| compound | symmetry | system | theory | volume [Å³ per atom] | lab value |
|---|---|---|---|---|---|
| Nb3B4 | Immm | +2% biaxial strain in the (100) plane | PET-OMat-S (machine-learned potential) | 11 | unstrained Nb3B4 (Immm): volume 10.97 Å³/atom (diffraction) |
| cubic MnAl | Pm-3m | (001) in-plane biaxial strain of +1.6% | LDA | 12 | - |